Calculated properties

Compound & Symmetry & Method & Formation energy from the elements [eV per atom] & lab value \\
\hline
Co$_2$CrI$_6$ & No. 58 & r2SCAN+U+rVV10 & -0.31 & - \\
NiPdPt & P63mc & DFT-PBE & 0.02 & - \\
RbCo$_2$F$_7$ & No. 141 & r2SCAN+U & -2.35 & - \\
C$_2$N$_2$S$_3$ & No. 62 & r2SCAN+D4 & 0.44 & - \\
antimony trichloride (SbCl$_3$) & No. 62 & r2SCAN+rVV10 & -1.10 & formation enthalpy -382.2 kJ/mol (orthorhombic, 298 K) \\
Rb$_3$CoS$_3$ & No. 176 & DFT-r2SCAN & -1.02 & - \\
arsine (AsH$_3$) & No. 146 & rev-vdW-DF2 & 0.12 & - \\
Li$_2$ZnF$_4$ & No. 74 & DFT-r2SCAN & -2.91 & - \\
ZnMn4O5 & I-4m2 & r2SCAN+U & -1.91 & - \\
vanadium pentoxide (V$_2$O$_5$) & No. 11 & r2SCAN+rVV10 & -2.45 & V2O5 (Pmmn): formation enthalpy -1559 kJ/mol (298 K) \\
Ba₂PbPtO₆ & Fm3̄m, No. 225 & DFT-PBE & -1.51 & - \\
rubidium cadmium bromide (RbCdBr$_3$) & No. 194 & r2SCAN+rVV10 & -1.43 & RbCdBr3 (Pnma): formation enthalpy -727 kJ/mol (by solution calorimetry) \\
KCuVF$_7$ & No. 15 & r2SCAN+U & -2.73 & - \\
(PHClF)(PClF$_2$) & No. 1 & r2SCAN+D4 & -1.47 & - \\
Cs$_2$NaCrF$_6$ & No. 166 & r2SCAN+U & -3.14 & - \\
Hf2NiIrH2 & P-1 & DFT-r2SCAN & -0.61 & - \\
CoThI$_4$Br$_2$ & No. 12 & r2SCAN+U & -1.14 & - \\
ThAl$_2$C & No. 194 & DFT-PBE & -0.19 & - \\
NaCoS$_2$ & No. 2 & DFT-r2SCAN & -0.68 & - \\
Cs$_2$MnTe$_2$ & No. 72 & r2SCAN+rVV10 & -1.12 & - \\
rocksalt cesium fluoride & No. 225 & r2SCAN+rVV10 & -2.92 & formation enthalpy -531 kJ/mol (298 K) \\
NaHfI5 & P-1 & DFT-r2SCAN & -1.17 & - \\
GdVO4 & I41/amd & r2SCAN+rVV10 & -3.29 & - \\
RbLaSe$_2$ & No. 166 & HSEsol & -2.02 & - \\
AuPS$_4$ & No. 2 & r2SCAN+rVV10 & -0.18 & - \\
NaB$_3$C & No. 127 & DFT-r2SCAN & -0.17 & - \\
FeRu4Si3 & Im-3m & r2SCAN+rVV10 & -0.58 & - \\
Na$_2$Be$_3$H$_8$ & No. 5 & DFT-r2SCAN & -0.19 & - \\
SrMnH3 & P4/mmm & DFT-r2SCAN & -0.29 & - \\
Sr$_2$Ge$_5$N$_8$ & No. 1 & DFT-r2SCAN & -0.41 & - \\
Cr3IrN & P-4m2 & DFT-PBEsol & -0.39 & - \\
ScZnAl & No. 63 & DFT-r2SCAN & -0.47 & - \\